monoclinic Ge₂N₂O (C2/m)
functional: HSE06
computed E_g^dir: 2.182 eV

Cd5MgS5Se (P31m)
functional: GGA-PBEsol
computed E_g^dir: 1.286 eV

trigonal Sc₂InBN₄ (P3m1)
functional: r²SCAN
computed E_g^dir: 1.253 eV

α-quartz silica (P3₂21)
functional: LAK
computed E_g^dir: 6.644 eV
experiment: SiO2 (P42/mnm): optical gap = 8.75 eV (single crystal, 290 K, optical absorption threshold)